vdW-DF3-opt2 predicts that trigonal SnAsTe (space group P-3m1) has a net magnetic moment μ of 0.00 μ_B/atom.
r2SCAN+rVV10 gives tetragonal thallium cadmium telluride Tl4CdTe3 (space group I4/mcm) a computed E_gap of 0.00 eV.
DFT-HSE06 gives triclinic PdSeBr2 (space group P-1) a computed E_gap of 1.82 eV.
DFT-r2SCAN predicts that Hf2ZrTiH4 (space group Cmmm) has a formation energy per atom of -0.43 eV/atom.
r2SCAN+D4 gives orthorhombic ThPI (space group Pmmn) a cell volume per atom of 38.5 Å^3/atom.
DFT-r2SCAN gives orthorhombic rhodium sulfide Rh2S3 (space group Pbcn) a cell volume per atom of 15.8 Å^3/atom. In the lab, it shows a volume of 15.54 Å³/atom (diffraction).
isotropic Eliashberg theory in PBEsol gives orthorhombic La-In-Al compound La4InAl3 (space group Amm2) a T_c (isotropic Migdal–Eliashberg) of 0.0 K.
r2SCAN+rVV10 predicts that monoclinic Cs2GeSe3 (space group C2/m) has a formation energy per atom of -1.07 eV/atom.